{"compound": "LaCu₂Si (11-24)", "space_group": "No. 194", "method": "r2SCAN meta-GGA", "surface energy σ [J/m²]": 1.2}
{"compound": "Ca₂AlSbO₆", "space_group": "No. 14", "method": "r2SCAN meta-GGA", "formation enthalpy [eV atom⁻¹]": -2.8}
{"compound": "ZnBeO₂", "space_group": "No. 33", "method": "HSE06 hybrid DFT", "calculated band-gap energy [eV]": 4.8}
{"compound": "Na₂Pd₆Si", "space_group": "No. 225", "method": "r2SCAN meta-GGA", "V/N [A^3/atom]": 17}
{"compound": "Li₃Hf₂ZrIr₃Si₃ (0001)", "space_group": "No. 156", "method": "r2SCAN meta-GGA", "remark": "may be polar", "surface energy σ [J/m²]": 1.6}
{"compound": "Ni₅ZnTe₂", "space_group": "No. 139", "method": "r2SCAN meta-GGA", "shear modulus [GPa]": 22, "E [GPa]": 54}
{"compound": "ordered Cs₄.₅K₁.₅MnW₂O₁₂", "space_group": "No. 1", "method": "r²SCAN+U", "V/N [A^3/atom]": 21}
{"compound": "rutile GeO₂", "space_group": "No. 136", "measured": "volume = 9.23 Å³/atom (diffraction)", "method": "r2SCAN meta-GGA", "V/N [A^3/atom]": 9}
{"compound": "Si₁₆BC₁₅", "space_group": "No. 6", "system": "spin-paired calculation", "method": "r²SCANh", "calculated density [g/cc]": 3.19}
{"compound": "Ti₃Te₇", "space_group": "No. 59", "method": "r²SCAN+D4", "bulk modulus B [GPa]": 26}
{"compound": "ZrRhIr₂Au₂", "space_group": "No. 12", "method": "r2SCAN meta-GGA", "shear modulus [GPa]": 73, "E [GPa]": 196}
{"compound": "TaRu", "space_group": "No. 10", "measured": "TaRu (P4/mmm): volume = 15.37 Å³/atom (diffraction)", "method": "r2SCAN meta-GGA", "V/N [A^3/atom]": 16}